DFT results

compound & space group & case & experiment & method & remark & result \\
\hline
MgInCu & P4/nmm, no. 129 & - & - & AM05 & - & atomic volume 18.7 Å³ per atom \\
CdSc₂Se₄ & P4̄2m, no. 111 & - & - & DD-r2SCANH & - & theoretical Eg^dir 3.429 eV \\
Mg3BN3 & P4/mmm & +1.2% uniaxial strain along [001] & - & LDA & - & E(ε) − E(0) 1.177 meV atom⁻¹; uniaxial normal stress (compression negative) 3.125 GPa \\
tetradymite-type Bi2Te2Se & R-3m & +3.6% shear strain between [11-20] and [1-100] & unstrained Bi2Te2Se (kawazulite, rhombohedral tetradymite-type, R-3m): band gap 0.28 eV (295 K, infrared transmission) & r2SCAN+D4 & - & theoretical Eg^dir 0.532 eV \\
NaLi2YAs2 & P-3m1 & - & - & MACE-MPA-0 (machine-learned potential) & - & bulk modulus 52 GPa \\
BaAl₂Te₄ & I422, no. 97 & - & - & r2SCAN & - & formation energy from the elements -1.08 eV atom⁻¹ \\
TiNiPt₅ & P4/mmm, no. 123 & - & - & r2SCAN & - & formation energy from the elements -0.36 eV atom⁻¹ \\
TaAg₂Cu₃ & P4mm, no. 99 & 8 GPa & - & HSE06 & without LO-TO splitting & highest Γ-point phonon frequency 236 cm⁻¹ \\
VRuTaO₆ & P4₂nm, no. 102 & - & - & r2SCAN & doubtful & highest spin moment of any atom 0.894 μ_B \\
K₃BrCl₂F₆ & C2/m, no. 12 & - & - & HSE06 & - & atomic volume 23.8 Å³ per atom \\
elpasolite K₂LiAlF₆ & - & - & volume 12.06 Å³/atom (diffraction) & r2SCAN & - & atomic volume 11.9 Å³ per atom \\
A15 V₃Au & Pm3̄n, no. 223 & +1.2% isotropic strain within the (001) plane & - & OFR2 & doubtful: the average over energy may be far from the value at the Fermi level itself, and can even change the other way & DOS near EF (about ±0.2 eV) 1.719 states/eV per atom \\
Ga₇N₂P₄As & R3m, no. 160 & - & - & r2SCAN+rVV10 & - & atomic volume 17.8 Å³ per atom \\
Li₃TaO₄ & C2/m, no. 12 & +1% isotropic strain within the (001) plane & - & r2SCAN & without LO-TO splitting & highest Γ-point phonon frequency 761 cm⁻¹ \\
W₈Hg & I4/mmm, no. 139 & lattice fixed to that of Ta₈Hg & - & r2SCAN+SOC & - & DOS near EF (about ±0.2 eV) 0.620 states/eV per atom \\
Ca₄Cd₄SiGe₃ & I4mm, no. 107 & - & - & PBEsol & - & formation energy from the elements -0.45 eV atom⁻¹ \\